Computed values

Crystal; Space group; Theory; Compression modulus [GPa]; experiment
Ag5Ga6O12; P21/m; r²SCAN; 140; -
Mg11Hf11TiAgB48; P6/mmm; GGA-PBEsol; 188; -
RaRh2P4; I4/mmm; r²SCAN; 115; -
SrLaCrO4; I4mm; r2SCAN+U; 156; -
Ba3Sb2O8; R-3m; r²SCAN; 73; -
InGeI3; R-3; r2SCAN+rVV10; 18; -
Pt3AgSn4; Cmce; r²SCAN; 123; -
ScBS3; R-3; r²SCAN; 29; -
cubic iron germanide; -; r²SCAN; 106; bulk modulus 135 GPa (cubic B20, 230 K, high-pressure synchrotron powder diffraction)
PbCd3Si2O9; P21/c; r²SCAN; 130; -
ZrRhIr2PdAu; C2/m; r²SCAN; 224; -
β-lithium nitride; -; r²SCAN; 71; -
Ca3(BO3)2; R-3c; r²SCAN; 97; -
Ag24Cd7O32; I23; r²SCAN; 136; -
Th9O10Te8; I4/mmm; r2SCAN+rVV10; 72; -
Ti4Au4N3; R-3m; r²SCAN; 192; -